With DFT (PBE), we obtain for ilmenite-type LiNbO3 (R-3) a G_Hill of 34.04 GPa, a polycrystalline Young's modulus (Hill) of 89.73 GPa, an elastic modulus C11 of 206.7 GPa, an elastic modulus C12 of 99.89 GPa, an elastic modulus C13 of 16.95 GPa and an elastic modulus C33 of 119.6 GPa. Measurements on LiNbO3 (R3c) find a Young's modulus of 170 GPa. Measurements on LiNbO3 (trigonal, R3c) find a shear modulus of 66.86 GPa (single crystal, 298 K, Hill average of single-crystal constants, adiabatic, ultrasonic pulse).

Calculations on anatase-type SnO2 (I41/amd) with MACE-MPA-0 (machine-learned potential) yield a G_Hill of 42.36 GPa, a polycrystalline Young's modulus (Hill) of 113.7 GPa, an elastic modulus C11 of 234.4 GPa, an elastic modulus C12 of 53.20 GPa, an elastic modulus C13 of 88.74 GPa and an elastic modulus C33 of 155.6 GPa. In experiments on SnO2 (P42/mnm), the shear modulus is 101.8 GPa (single crystal, average of measured elastic constants) and the Young's modulus is 263 GPa (298 K).

Calculations on Bi2Sb2SeTe5 (C2/m) with PET-MAD-S 1.6+D3(BJ) (machine-learned potential) yield a G_Hill of 16.73 GPa and a polycrystalline Young's modulus (Hill) of 42.37 GPa.

With PET-OMat-S (machine-learned potential), we obtain for TaW2N3 (P-6m2) a G_Hill of 147.7 GPa, a polycrystalline Young's modulus (Hill) of 387.3 GPa, an elastic modulus C11 of 585.5 GPa, an elastic modulus C12 of 189.5 GPa, an elastic modulus C13 of 240.7 GPa and an elastic modulus C33 of 562.3 GPa.

Calculations on Pd2As3P (P1) with DFT-LDA yield a G_Hill of 50.21 GPa, a polycrystalline Young's modulus (Hill) of 129.7 GPa, a maximum zone-centre phonon frequency ω_max of the modelled cell of 384.2 cm-1, a PdAs2–PdP2 mixing energy (C2/c endmembers as reference) of 15.25 meV atom⁻¹, an isotropic Poisson ratio (VRH) of 0.292 and a polycrystalline longitudinal sound velocity of 4.885 km/s.

With Stillinger-Weber (force field), we obtain for Zn2SeTe (P3m1) a G_Hill of 32.72 GPa, a polycrystalline Young's modulus (Hill) of 86.14 GPa, an elastic modulus C11 of 132.3 GPa, an elastic modulus C12 of 63.28 GPa, an elastic modulus C13 of 49.15 GPa and an elastic modulus C33 of 118.8 GPa.

With PET-MAD-S 1.6 (machine-learned potential), we obtain for intermetallic CaLaSn (P63/mmc) a G_Hill of 28.51 GPa, a polycrystalline Young's modulus (Hill) of 70.71 GPa, an elastic modulus C11 of 83.88 GPa, an elastic modulus C12 of 30.70 GPa, an elastic modulus C13 of 29.57 GPa and an elastic modulus C33 of 64.35 GPa.

Calculations on GdYAl2O6 (gadolinium yttrium aluminum oxide) (R32) with MACE-MPA-0 (machine-learned potential) yield a G_Hill of 104.3 GPa, a polycrystalline Young's modulus (Hill) of 265.0 GPa, a maximum zone-centre phonon frequency ω_max of the modelled cell of 744.8 cm-1 and an YAlO3–GdAlO3 mixing energy (R-3c endmembers as reference) of 0.047 meV atom⁻¹.

With SevenNet-0 (machine-learned potential), we obtain for HgZn5Te6 (mercury zinc telluride) (Cm) a G_Hill of 14.36 GPa, a polycrystalline Young's modulus (Hill) of 38.61 GPa, an isotropic Poisson ratio (VRH) of 0.344, a polycrystalline longitudinal sound velocity of 3.218 km/s, a speed of sound (shear waves, polycrystal) of 1.567 km/s and an elastic-constant Debye temperature T_D of 167.6 K.

With MEAM (force field), we obtain for intermetallic CoAl4 (R-3m) a G_Hill of 40.82 GPa, a polycrystalline Young's modulus (Hill) of 108.4 GPa, an elastic modulus C11 of 174.2 GPa, an elastic modulus C12 of 93.20 GPa, an elastic modulus C13 of 76.52 GPa and an elastic modulus C33 of 125.6 GPa.

Calculations on ZnSnAs2 (zinc tin arsenide) (P3m1) with DFT-LDA (remark: doubtful) yield a G_Hill of 27.35 GPa, a polycrystalline Young's modulus (Hill) of 71.67 GPa, an elastic modulus C11 of 109.7 GPa, an elastic modulus C12 of 56.60 GPa, an elastic modulus C13 of 27.11 GPa and an elastic modulus C33 of 125.3 GPa. Experiment gives ZnSnAs2 (I-42d) a Young's modulus of 98 GPa.

Calculations on Sb4Se3Te3 (C2/m) with PET-OMat-S+D3(BJ) (machine-learned potential) yield a G_Hill of 20.45 GPa, a polycrystalline Young's modulus (Hill) of 52.19 GPa and an isotropic Poisson ratio (VRH) of 0.276.

With PET-OMat-S+D3(BJ) (machine-learned potential), we obtain for InGa5Se4S2 (Cm) a G_Hill of 17.98 GPa, a polycrystalline Young's modulus (Hill) of 45.14 GPa and an isotropic Poisson ratio (VRH) of 0.255.

With DFT (PBE), we obtain for CuGaAsCl (Cc) a G_Hill of 12.15 GPa and a polycrystalline Young's modulus (Hill) of 31.14 GPa.

With PET-OMat-S (machine-learned potential), we obtain for intermetallic NiCuAl2 (Imm2) a G_Hill of 74.33 GPa, a polycrystalline Young's modulus (Hill) of 184.6 GPa, an isotropic Poisson ratio (VRH) of 0.242, a polycrystalline longitudinal sound velocity of 6.224 km/s, a speed of sound (shear waves, polycrystal) of 3.632 km/s and an elastic-constant Debye temperature T_D of 510.3 K.

Calculations on B2 YCu with SevenNet-l3i5 (machine-learned potential) yield a G_Hill of 23.94 GPa, a polycrystalline Young's modulus (Hill) of 64.41 GPa, an elastic modulus C11 of 102.4 GPa, an elastic modulus C12 of 52.75 GPa, an elastic modulus C44 of 23.36 GPa and an isotropic Poisson ratio (VRH) of 0.345. Experiment gives it a C11 of 113.4 GPa (300 K, experiment quoted from Morris et al. 2004), a C12 of 48.4 GPa (300 K, experiment quoted from Morris et al. 2004), a C44 of 32.3 GPa (300 K, experiment quoted from Morris et al. 2004) and a Poisson's ratio of 0.3 (from measured elastic constants).